Calculated properties

When Ti4CN (space group Cmmm, orthorhombic) is calculated with MACE-MPA-0 (machine-learned potential), the V/N is 12.7 A^3/atom.

We ran rev-vdW-DF2 on CrSCl (space group Pmmn, orthorhombic) (-0.5% biaxial strain in the (001) plane) and found that its V/N is 19.7 A^3/atom.

When NbNi2 (space group P63/mmc, hexagonal) is calculated with r²SCAN, the V/N is 12.7 A^3/atom.

When Mg3Dy (space group Fm-3m, cubic) is calculated with MACE-MPA-0 (machine-learned potential) (remark: not the ground state), the V/N is 24.4 A^3/atom. In experiments on Mg3Dy (Fm-3m), the volume is 23.99 Å³/atom (diffraction).

When Mn2CoS2O4 (space group Cm) (-0.8% uniaxial strain along [010]) is calculated with rVV10, the V/N is 13.1 A^3/atom.

We ran GGA-PBEsol on V2CoIrSi2 (space group P-4m2, tetragonal) (-1% uniaxial strain along [110]) and found that its V/N is 14.2 A^3/atom.

We ran vdW-DF2 on Fr3RbCu4 (space group Pmmm) and found that its V/N is 45.2 A^3/atom.

We ran r²SCAN+rVV10 on Ti3VSe3Te5 (space group P3m1, trigonal) and found that its V/N is 25.6 A^3/atom.

We ran SevenNet-0 (machine-learned potential) on CoCu2Al3 (space group P4/mmm, tetragonal) (remark: doubtful: it relaxed to a cell whose proportions differ from the given one's by over 8%) and found that its V/N is 12.8 A^3/atom.

We ran LAK on CoPt (space group P-3m1) (-0.5% biaxial strain in the (0001) plane) and found that its V/N is 14.1 A^3/atom. Experiment gives unstrained CoPt (P4/mmm) a volume of 13.34 Å³/atom (diffraction).

When Pd5Ag2As (space group I4/mmm) is calculated with r²SCAN, the V/N is 15.6 A^3/atom.

When Sn3GeSi2 (space group C222, orthorhombic) is calculated with r²SCAN, the V/N is 27.7 A^3/atom.